Task: estimate the HSE result for AcCuTeO6 (P312) (+1.2% shear strain between [11-20] and [0001]) (remark: without LO-TO splitting).
Answer: highest zone-center phonon frequency 732 cm⁻¹

Q: What does PET-OMat-S (machine-learned potential) give for Y3Ni2Ag intermetallic (P4/mmm) (remark: without LO-TO splitting)?
A: The highest zone-center phonon frequency is 172 cm⁻¹.

Task: estimate the GGA-PBEsol result for Ti2Pb intermetallic (P63/mmc) (remark: without LO-TO splitting).
Answer: highest zone-center phonon frequency 265 cm⁻¹

In the lab, CoO (Fm-3m) shows a highest zone-centre phonon of 335.2 cm⁻¹ (295 K, infrared reflectivity).
Q: What does SevenNet-0 (machine-learned potential) give for cobalt oxide (CoO) (P42/mmc) (remark: without LO-TO splitting)?
A: The highest zone-center phonon frequency is 254 cm⁻¹.

Q: What does SevenNet-l3i5 (machine-learned potential) give for D022 Pd3V (I4/mmm) (applied [100]–[001] shear of +1.5%) (remark: without LO-TO splitting)?
A: The highest zone-center phonon frequency is 229 cm⁻¹.

Q: What does HSE give for scandium rhodium copper boride (Sc2Rh4Cu2B) (I4/mmm) (remark: without LO-TO splitting)?
A: The highest zone-center phonon frequency is 607 cm⁻¹.

Task: estimate the PET-MAD-S 1.6 (machine-learned potential) result for silver calcium yttrium fluoride (AgCaYF6) (P3) (remark: without LO-TO splitting).
Answer: highest zone-center phonon frequency 417 cm⁻¹

In experiments on unstrained SiC (3C (zinc blende), F-43m), the highest zone-centre phonon is 797.5 cm⁻¹ (292 K, FTIR reflectance).
Q: What does GGA-PBEsol give for 8H-SiC (P63mc) (-3% uniaxial deformation along [1-100]) (remark: without LO-TO splitting)?
A: The highest zone-center phonon frequency is 956 cm⁻¹.

Task: estimate the GGA-PBEsol result for gallium bismuth oxide (GaBiO4) (Cmmm) (applied [100]–[001] shear of +2.25%) (remark: without LO-TO splitting).
Answer: highest zone-center phonon frequency 675 cm⁻¹

Task: estimate the r²SCAN result for FeSi-type AlPt (remark: without LO-TO splitting).
Answer: highest zone-center phonon frequency 341 cm⁻¹

Measurements on MnO2 (lambda, delithiated spinel, Fd-3m) at ambient pressure find a highest zone-centre phonon of 640 cm⁻¹ (powder, ex situ Raman mapping).
Q: What does LDA give for manganese oxide (MnO2) (Pnnm) (P = 4.5 GPa) (remark: without LO-TO splitting)?
A: The highest zone-center phonon frequency is 781 cm⁻¹.

Task: estimate the optB88-vdW result for nickel tin nitride (Ni3SnN) (Pm-3m) (ε_biax = -3% in the (111) plane) (remark: without LO-TO splitting).
Answer: highest zone-center phonon frequency 502 cm⁻¹

Q: What does PET-MAD-S 1.6 (machine-learned potential) give for molybdenum arsenide (MoAs2) (C2/m) (ε_biax = -0.8% in the (001) plane) (remark: without LO-TO splitting)?
A: The highest zone-center phonon frequency is 276 cm⁻¹.

Q: What does GGA-PBEsol give for silver scandium germanide (Ag2ScGe) (P4/mmm) (remark: without LO-TO splitting)?
A: The highest zone-center phonon frequency is 232 cm⁻¹.

Q: What does GGA-PBEsol give for nickel boride (Ni2B) (I4/mcm) (-1.2% uniaxial deformation along [001]) (remark: without LO-TO splitting)?
A: The highest zone-center phonon frequency is 500 cm⁻¹.

Q: What does r²SCAN give for Mn2La2O3S2 (I4/mmm) (remark: not the ground state; without LO-TO splitting)?
A: The highest zone-center phonon frequency is 491 cm⁻¹.